{"compound": "Co2HfSi2", "space_group": "I4/mmm", "system": "+3% biaxial strain in the (100) plane, other dimensions held", "method": "DFT (PBEsol)", "electrical resistivity at 300 K [μΩ·cm]": 16.0}
{"compound": "NbTa₂C₂ (niobium tantalum carbide)", "space_group": "R3̄m", "system": "in the unit cell of NbV₂C₂", "method": "DFT (r2SCAN)", "electrical resistivity at 300 K [μΩ·cm]": 9.7}
{"compound": "Ca₂SSe₂Sr", "space_group": "Immm", "system": "biaxial ε_∥ = -2.4%, (001) plane", "method": "DFT-LDA", "computed bandgap energy [eV]": 1.74}
{"compound": "RbCrS₂ (rubidium chromium sulfide)", "space_group": "R3m", "method": "SCAN", "magnetization M [μB/atom]": 0.75}
{"compound": "intermetallic InZn₂Sn", "space_group": "Fm3̄m", "method": "WC", "density of states within about 0.2 eV of the Fermi energy [states/eV per atom]": 0.434}
{"compound": "intermetallic Rh₂ZnGa", "space_group": "P4/mmm", "method": "BEEF-vdW", "density of states within about 0.2 eV of the Fermi energy [states/eV per atom]": 0.305, "Fermi-surface average of v_F [10⁵ m/s]": 6.523}
{"compound": "ISY", "space_group": "R3̄m", "method": "r2SCAN+D3(BJ)", "a-axis lattice constant [Å]": 4.448, "unit cell dimension c [Å]": 32.83, "mass per unit volume [g/cc]": 4.391, "mean nearest-neighbour distance [Å]": 2.868, "experiment": "ISY (hexagonal): density 4.03 g/cm³ (X-ray density)"}
{"compound": "AsPTa", "space_group": "P4/nmm", "method": "DFT (PBEsol)", "cell volume per atom [Å3/atom]": 15.8}
{"compound": "Au₂Ca₂F₂SeTe", "space_group": "P4mm", "method": "HISS", "lowest zone-centre optic mode frequency (negative when imaginary) [cm^-1]": -56.91}
{"compound": "LiICl2", "space_group": "P63/mmc", "method": "PBEsol+D4", "remark": "without LO-TO splitting", "highest-frequency Γ mode without LO–TO splitting [cm^-1]": 305}
{"compound": "AlHO₃Sr₂", "space_group": "I4mm", "system": "biaxial ε_∥ = +3%, (110) plane", "method": "DFT (PBEsol)", "computed bandgap energy [eV]": 3.70}
{"compound": "AtO₂Sb", "space_group": "Cmcm", "method": "r2SCAN+D3(BJ)", "remark": "without LO-TO splitting", "highest-frequency Γ mode without LO–TO splitting [cm^-1]": 716}
{"compound": "In4NPAs2", "space_group": "Amm2", "method": "GFN1-xTB (tight binding)", "cell volume per atom [Å3/atom]": 24.5}
{"compound": "BaZn2Al2", "space_group": "P4/mmm", "method": "DFT (r2SCAN)", "lowest zone-centre optic mode frequency (negative when imaginary) [cm^-1]": 119.3, "ρ_ab (phonon-limited, 300 K) [μΩ·cm]": 21.24, "phonon-induced electrical resistivity in the c direction at 300 K [μΩ·cm]": 30.91, "electron-phonon coupling strength λ": 0.517, "electron MFP at 300 K [nm]": 7.161}
{"compound": "Si", "space_group": "C2/m", "system": "at 0.5 GPa", "method": "SCC-DFTB (tight binding)", "cell volume per atom [Å3/atom]": 21.1, "experiment": "Si (Fd-3m) at ambient pressure: volume 20.02 Å³/atom (298 K, diffraction)"}
{"compound": "Cu3PS4", "space_group": "Pmn21", "system": "+1.6% biaxial strain in the (001) plane, other dimensions held", "method": "r2SCAN+D4", "remark": "doubtful", "⟨ε_∞⟩": 8.623, "static refractive index n(0) averaged over directions": 2.936}
{"compound": "KPS₂", "space_group": "P3̄m1", "method": "DFT-LDA", "bulk modulus K [GPa]": 58}
{"compound": "intermetallic La₃In₂Ga", "space_group": "P3̄m1", "system": "+1.5% strain along [112̄0], no Poisson relaxation", "method": "DFT-LDA", "density of states within about 0.2 eV of the Fermi energy [states/eV per atom]": 0.681}
{"compound": "Cs₂WO₄ (cesium tungstate)", "space_group": "I4̄2m", "method": "HSE12", "elastic stiffness coefficient c33 [GPa]": 15.29, "elastic stiffness coefficient c44 [GPa]": 1.56, "VRH Poisson's ratio": 0.423, "aggregate compressional wave velocity V_P [km/s]": 2.198, "shear sound speed (polycrystalline) [km/s]": 0.805, "Debye temperature from elastic constants [K]": 84.63}
{"compound": "L10 PtZn", "method": "RPA@PBEsol", "remark": "doubtful: it includes the strain energy of another functional's geometry", "E_f [eV/atom]": -0.62}
{"compound": "HfSSe", "space_group": "P3m1", "system": "-1.6% biaxial strain in the (0001) plane", "method": "r2SCAN+D3(BJ)", "total energy per atom referenced to zero strain [meV atom⁻¹]": 6.390, "direction-averaged in-plane stress σ_ip (positive for tension) [GPa]": -2.764}
{"compound": "SnPbSi2O8", "space_group": "P2/m", "method": "SOGGA", "m_e* [m_0]": 0.23}
{"compound": "CdZn₂S₃ (cadmium zinc sulfide)", "space_group": "I4̄m2", "system": "biaxial ε_∥ = +1.5%, (001) plane", "method": "PBE0", "computed minimum direct energy gap [eV]": 3.436}
{"compound": "As₄MgSi₂Zn", "space_group": "Pc", "method": "DFT (PBEsol)", "remark": "doubtful", "⟨ε_∞⟩": 11.43, "static refractive index n(0) averaged over directions": 3.380}